hybrid DFT (HSE06) run on CaNbO2N (space group P21/c) finished: calculated direct gap E_g^dir = 1.78 eV, calculated band gap with SOC = 1.77 eV [experiment: CaNbO2N (alloy, Pnma): band gap = 2.1 eV (optical absorption edge)]
DFT (r2SCAN) run on Cs4NpF10 (space group I4/m) finished: Np–F nearest-neighbor distance = 2.12 angstrom, Cs–F nearest-neighbor distance = 2.78 angstrom
DFT (r2SCAN) run on MnPtCu2 (space group P4/mmm) finished: D(E_F) = 0.21 per eV per atom
DFT (r2SCAN) run on Rb2Mo(O2)4 (space group P21/c) finished: energy separation ΔE to the next valence band = 0.00 eV
r2SCAN+U run on monoclinic SrFeO₂I (space group C2/m) finished: E_hull = 38 meV per atom, D_calc = 4.30 g/cc, formation enthalpy with spin-orbit coupling = -2.060 eV/atom
DFT (r2SCAN) run on trigonal Fe₅Ge (space group P3̄m1) finished: ρ × λ (worst axis) = 16.0 ×10⁻¹⁶ Ω m², current spin polarization = 75 %
DFT (r2SCAN) run on orthorhombic BaCa₂Ag₂ (space group Cmc2₁) finished: G = 8.8 GPa, Young's modulus = 23.7 GPa, Poisson's ratio ν = 0.35, D_calc = 4.26 g/cc, bulk modulus B = 26.1 GPa, universal anisotropy index A^U = 1.1
r2SCAN+rVV10 run on orthorhombic AgHgSI (space group P2₁2₁2₁) finished: E_hull = 0.0 meV per atom, cohesive energy E_c = 2.37 eV/atom, D_calc = 6.73 g/cc, formation enthalpy with spin-orbit coupling = -0.260 eV/atom [experiment: AgHgSI (low-temperature orthorhombic): density = 6.68 g/cm³ (X-ray density)]